First-principles data

1. K6HgTe4 (space group P63mc): r2SCAN, of the electrons alone, at long wavelengths optical anisotropy Δn 0.056, refractive index (RI) 2.058
2. LiBe2(BO3)F2 (space group Ccc2): r2SCAN, of the electrons alone, at long wavelengths optical anisotropy Δn 0.096, refractive index (RI) 1.366
3. AgNbCl6 (space group R-3): r2SCAN, of the electrons alone optical anisotropy Δn 0.082, refractive index (RI) 2.331
4. TlBaI3 (space group P4/nmm): r2SCAN, of the electrons alone optical anisotropy Δn 0.068, refractive index (RI) 2.092
5. BiCl2F (space group Pnma): r2SCAN, of the electrons alone, at long wavelengths optical anisotropy Δn 0.303, refractive index (RI) 2.155
6. HgPt4S5 (space group P2/c): r2SCAN, of the electrons alone, at long wavelengths optical anisotropy Δn 0.639, refractive index (RI) 3.526
7. β-CsSnBr3: r2SCAN, of the electrons alone optical anisotropy Δn 0.175, refractive index (RI) 2.434
8. KAsBr6 (space group R-3): r2SCAN, of the electrons alone, at long wavelengths optical anisotropy Δn 0.704, refractive index (RI) 3.068
9. Li2Si3O7 (space group Cmc21): r2SCAN, of the electrons alone, at long wavelengths optical anisotropy Δn 0.025, refractive index (RI) 1.555
10. alpha-Ga2O3 (space group R-3c): r2SCAN, of the electrons alone optical anisotropy Δn 0.030, refractive index (RI) 1.997 [observed: Ga2O3 (R-3c): refractive index = 2.01 (film, 269 nm, at 633 nm, spectroscopic ellipsometry)]
11. KCu3S2 (space group C2/m): r2SCAN, of the electrons alone, at long wavelengths optical anisotropy Δn 0.574
12. GeIBr (space group Pnma): r2SCAN, of the electrons alone optical anisotropy Δn 0.562, refractive index (RI) 2.427
13. Rb2Ti2O5 (space group C2/m): HSE06, of the electrons alone, at long wavelengths optical anisotropy Δn 0.069, refractive index (RI) 1.785
14. Li2ThP2 (space group P-3m1): r2SCAN, of the electrons alone, at long wavelengths optical anisotropy Δn 0.506, refractive index (RI) 3.038
15. AgCNO (space group Cmcm): r2SCAN, of the electrons alone, at long wavelengths optical anisotropy Δn 0.672, refractive index (RI) 2.049
16. K3Be2F7 (space group C2221): r2SCAN, of the electrons alone, at long wavelengths optical anisotropy Δn 0.006, refractive index (RI) 1.359
17. TlTaBr6 (space group C2/c): r2SCAN, of the electrons alone, at long wavelengths optical anisotropy Δn 0.118, refractive index (RI) 2.237
18. RbLiBe2F6 (space group P1): r2SCAN, of the electrons alone, at long wavelengths optical anisotropy Δn 0.010, refractive index (RI) 1.377
19. ScZr2O5Br (space group P21/c): r2SCAN, of the electrons alone, at long wavelengths optical anisotropy Δn 0.122, refractive index (RI) 2.147
20. K2Ti2O5 (space group C2/m): HSE06, of the electrons alone, at long wavelengths optical anisotropy Δn 0.083, refractive index (RI) 1.770
21. rhombohedral HgTiO3 (space group R3c): r2SCAN, of the electrons alone optical anisotropy Δn 0.209, refractive index (RI) 2.657
22. Cs2NaBAs2 (space group Immm): r2SCAN, of the electrons alone, at long wavelengths optical anisotropy Δn 0.559, refractive index (RI) 2.166
23. TlCuHfS3 (space group Cmcm): r2SCAN, of the electrons alone, at long wavelengths optical anisotropy Δn 0.375, refractive index (RI) 3.000
24. Hf2GeN2I4 (space group Amm2): r2SCAN, of the electrons alone optical anisotropy Δn 0.670, refractive index (RI) 2.520
25. KAsS2 (space group Cc): r2SCAN, of the electrons alone, at long wavelengths optical anisotropy Δn 0.706
26. CsBi2CuS4 (space group Cmc21): r2SCAN, of the electrons alone, at long wavelengths optical anisotropy Δn 0.332, refractive index (RI) 3.278
27. KClF2 (space group R-3m): HSE06, of the electrons alone, at long wavelengths optical anisotropy Δn 0.297, refractive index (RI) 1.503
28. Na3AlAs2 (space group Ibam): r2SCAN, of the electrons alone, at long wavelengths optical anisotropy Δn 0.244, refractive index (RI) 2.537
29. Rb7NbAs4 (space group Pmn21): r2SCAN, of the electrons alone, at long wavelengths optical anisotropy Δn 0.031, refractive index (RI) 2.327
30. RbPt2Se3 (space group R-3m): r2SCAN, of the electrons alone, at long wavelengths optical anisotropy Δn 1.189, refractive index (RI) 2.940
31. Ba2YPaO6 (space group Fm-3m): r2SCAN, of the electrons alone, at long wavelengths optical anisotropy Δn 0.000, refractive index (RI) 2.010
32. monoclinic LiYO2 (space group P21/c): HSE06, of the electrons alone, at long wavelengths optical anisotropy Δn 0.026, refractive index (RI) 1.808